[HSE] Mg₄LaZn in Pmma, #51, neutral V_Zn defect, pure-element reservoirs, 24-atom supercell (remark: doubtful: it includes the strain energy of another functional's geometry): formation energy = 0.78 eV
[GGA-PBEsol] Bf-TiB(1 0 0), 6.5 Å thin film: surface energy = 3.51 J/m²
[HSE] BaNb₇O₉ in P4/mmm, #123, Ag_Nb defect (site 3 of 3), 14.3% Ag doping: density of states within about 0.4 eV of the Fermi level = 0.166 states/eV per atom
[B1WC] h-YInO₃: calculated widest gap near the Fermi level = 3.432 eV, calculated gap between filled and empty levels = 3.432 eV; vs experimental value: band gap = 3.8 eV (powder, diffuse reflectance edge)
[HSE] Al6BAs7 in R3m, Ga substituting for B, 1 in 4: calculated widest gap near the Fermi level = 1.201 eV, calculated gap between filled and empty levels = 1.201 eV
[HSE] Ca₃Y₃P₃Te₂S in Cm, #8: mean distance from Te to its 6 nearest neighbours = 3.111 Å, mean distance from S to its 6 nearest neighbours = 2.995 Å
[r2SCAN+rVV10] Ru3AuAl4 in Pmmm, Pd substituting for Ru (14-fold site), 1 in 12: substitution energy = -0.07 eV
[EAM (force field)] Fe₃Co₃Pt in I4mm, #107 (remark: doubtful: it relaxed to a cell whose proportions differ from the given one's by over 8%): volume = 11.5 Å³ per atom
[r²SCAN] CaMg₄Ag₂(0 0 1) in P4₂/mnm, #136, 6.8 Å thin film (remark: doubtful): density of states within about 0.2 eV of the Fermi level = 0.506 states/eV per atom
[HSE] Fe₂Co₂Ge(0001) in R-3m, #166, 12.4 Å thin film: magnetic moment = 1.90 μB per atom
[GGA-PBEsol] InSbO3 in R3m, Pb substituting for Sb, 1 in 7: calculated widest gap near the Fermi level = 2.498 eV, calculated gap between filled and empty levels = 0.178 eV
[r²SCAN] cubic antiperovskite Ca3GeO in Pm-3m, As substituting for Ge, 1 in 8: lattice constant a = 4.699 Å, mean distance from the doped site to its 12 nearest neighbours = 3.352 Å, change in volume per atom = -0.395 %
[DD-r2SCANH] ordered Rb₀.₅K₀.₅MgH₃ in P4/mmm, #123, Cs_K defect, 1 in every 4 substituted: calculated widest gap near the Fermi level = 4.674 eV, calculated gap between filled and empty levels = 4.674 eV
[HSE] Y₂Se₃ in C2/m, #12, neutral V_Se defect (site 1 of 2), supercell of 30 atoms, under yttrium-rich conditions (remark: doubtful: it includes the strain energy of another functional's geometry): formation energy = 1.02 eV
[r²SCAN] KClF₆(11-20) in R-3, #148, 3.7 Å thin film: surface energy = 0.12 J/m²
[GGA-PBEsol] ordered Cd₀.₈Hg₀.₂Se₀.₂Te₀.₈ in Cm, #8, neutral V_Cd defect (next to 1 Se and 3 Te), pure-element reservoirs, 30-atom supercell (remark: doubtful): formation energy = 2.40 eV
[SCAN+rVV10] UCo₅Si₃ in P4/mmm, #123: density of states within about 0.4 eV of the Fermi level = 0.941 states/eV per atom, spin polarisation near the Fermi level = 65.95 %, largest spin moment on one atom = 1.814 μB
[HSE] Ti₂Pd₂Sn in R-3m, #166 (remark: doubtful: it includes the strain energy of another functional's geometry): formation energy = -0.71 eV per atom
[rev-vdW-DF2] ordered Ga₀.₇₅Al₀.₂₅BN₂ in Pm, #6, C_N defect (site 2 of 8), 6.25% C doping (remark: doubtful: the moment doesn't fit the electron count, so bands are partly filled on this k-mesh): net spin moment of the cell = 0.502 μB, largest spin moment on one atom = 0.168 μB
[GGA-PBEsol] ScSeS in C2/m, (110) surface, 14.5 Å film: electron affinity = 3.87 eV
[BLYP] Ti₃IrO in I4/mcm, #140, In_Ir defect, 1 in every 8 substituted: density of states within about 0.4 eV of the Fermi level = 0.904 states/eV per atom
[GGA-PBEsol] PdCoGe in P-62m, #189, Fe_Co defect, 1 in every 9 substituted (remark: not the ground state): density of states within about 0.4 eV of the Fermi level = 1.000 states/eV per atom, spin polarisation near the Fermi level = -50.13 %, largest spin moment on one atom = 2.966 μB
[WC] CuC₄N₂H₄Cl₂, neutral C_N defect in a sheet, 26-atom supercell: ionization energy = 5.52 eV
[AM05] CaZnSn(0 0 1) in Pnma, #62, 15.9 Å thin film: density of states within about 0.2 eV of the Fermi level = 0.223 states/eV per atom
[PET-OMat-S (machine-learned potential)] Cr₂Al₃ in P4₁32, #213: volume = 13.8 Å³ per atom
[GGA-PBEsol] Y₂Pd₄ZnSi₃ in P-4m2, #115: density of states within about 0.4 eV of the Fermi level = 0.553 states/eV per atom
[HSE03+SOC] Ti₃WSi₈ in C222, #21: density of states within about 0.4 eV of the Fermi level = 0.284 states/eV per atom
[GGA-PBEsol] Mg4La2AuAg in Amm2, (110) surface, 8.0 Å film: work function = 3.54 eV
[HSE] Ni₂Cu₃Al₂In₃ in Cm, #8 (remark: doubtful: it includes the strain energy of another functional's geometry): formation energy = -0.22 eV per atom
[GGA-PBEsol] ZrCoGe(1 0 0) in P4/nmm, #129, 13.3 Å thin film: density of states within about 0.2 eV of the Fermi level = 0.737 states/eV per atom
[rev-vdW-DF2] YLuCl2Br4 in C2: formation energy = -2.23 eV per atom
[r²SCAN] W₅Mo₇ in P2/m, #10, neutral V_Mo defect (site 3 of 4), 24-atom supercell: density of states within about 0.4 eV of the Fermi level = 0.530 states/eV per atom